Simulation summary

PBEsol run on TiSi3C4 in P3m1, (11-20) surface, 6.3 Å film finished: electron affinity (EA) = 3.9 eV
PBE+D3(BJ) run on trigonal ordered PtS0.5SeTe0.5 in No. 156, atomically thin sheet, 3 monolayers (remark: doubtful) finished: work function Φ = 4.7 eV
PBEsol run on YNi2B2C in I4/mmm finished: volume per atom = 11 A^3/atom
SCAN run on orthorhombic ordered Ga0.75Al0.25N in No. 38, neutral N-site vacancy (V_N) (next to 4 Ga), calculated in a cell of 32 atoms (remark: doubtful) finished: net spin magnetization integrated over the cell = 0.171 Bohr magnetons, largest single-site spin moment (m_max) = 0.017 Bohr magnetons
PBE+D3(BJ) run on NbWReS6 in Cm, sheet, 1 layer finished: E_vac − E_VBM = 5.7 eV
PET-OMat-S (machine-learned potential) run on tetragonal ordered In0.125Ga0.25Al0.625N in No. 111, Sn replacing Al (Sn_Al) (site 2 of 2), 1 out of 10 finished: substitution energy E_sub = 3.9 eV
PBE run on monoclinic GaAl5Sb4As2 in No. 6 finished: reciprocal of the direction-averaged inverse hole effective mass = 0.154 mₑ, mixing energy relative to GaAl5As6 and GaAl5Sb6 in the Pmm2 structure = 16.46 meV atom⁻¹
PBE+rVV10L run on TiSnS4 in C2/m finished: DOS near E_F (about ±0.2 eV) = 0.171 states/eV per atom
r2SCAN run on orthorhombic PbSnO3 in No. 63, (110) slab, 6.2 Å thick finished: surface energy per unit area = 0.9 J m⁻²
r2SCAN run on trigonal Te in P3121, (10-11) surface, 9.5 Å film (remark: doubtful: the gap is so narrow that the bands may be crossed or inverted) finished: theoretical band gap = 0.1 eV; vs experiment: bulk Te (hexagonal, P3121): band gap 0.33 eV
PBE run on D019 Fe3Ga finished: DOS near E_F (about ±0.2 eV) = 0.697 states/eV per atom, near-E_F spin polarization = 5.32 %, largest single-site spin moment (m_max) = 2.166 Bohr magnetons; vs experiment: Fe3Ga (Fm-3m): ordered moment 1.7 μB (for Fe)
PBEsol run on trigonal In2AlP3 in No. 164 finished: volume per atom = 19 A^3/atom